Simulation summary

Task: estimate the r²SCAN result for hcp Sc.
Answer: volume 25.0 Å³ per atom
When it is measured, the volume is 25.00 Å³/atom (diffraction).

Task: estimate the GGA-PBE result for Ba2SrHf3O9 (#164).
Answer: volume 14.6 Å³ per atom

Task: estimate the LDA result for B4Al2N5P (#156) (remark: doubtful).
Answer: density of states within about 0.4 eV of the Fermi level 0.065 states/eV per atom

Q: What does MACE-MPA-0 (machine-learned potential) give for Ge3Sn (#115) (+1% biaxial strain in the (100) plane)?
A: The energy relative to the unstrained cell is 1.610 meV/atom and the mean in-plane stress, positive in tension is 0.975 GPa.

Q: What does PBE0 give for Al3PSb2 (#44) (on the lattice of Ga3PSb2)?
A: The calculated smallest direct gap is 2.206 eV.

Task: estimate the GGA-PBEsol result for GaAl3O6 (#146).
Answer: calculated band gap 4.77 eV
As measured, GaAl3O6 (alloy, R-3c) has a band gap of 7.88 eV (film, XPS energy-loss onset).

Q: What does HSE06@PBE give for Rb2TeCl3Br3 (R3m) (+4.5% uniaxial strain along [11-20], other dimensions held)?
A: The calculated smallest direct gap is 3.179 eV.

Q: What does r²SCAN give for ThTiB4 (#65) (on the lattice of ThVB4)?
A: The lowest optical phonon at the zone centre (negative if imaginary) is 135.3 cm⁻¹.

Task: estimate the GGA-PBE result for Li2TaNbO6 (#146) (+2% biaxial strain in the (0001) plane).
Answer: volume 11.9 Å³ per atom

Task: estimate the MACE-MPA-0+D3(BJ) (machine-learned potential) result for LaLuSi2O7 (C2).
Answer: energy of formation -3.47 eV per atom

Task: estimate the GGA-PBEsol result for Mg2SnSiN4 (#82) (+2% biaxial strain in the (001) plane).
Answer: strain normal to the (001) plane -2.940 %

Q: What does r²SCAN give for YSc4N5 (#87) (-1% biaxial strain in the (110) plane)?
A: The energy relative to the unstrained cell is 3.460 meV/atom and the mean in-plane stress, positive in tension is -4.688 GPa.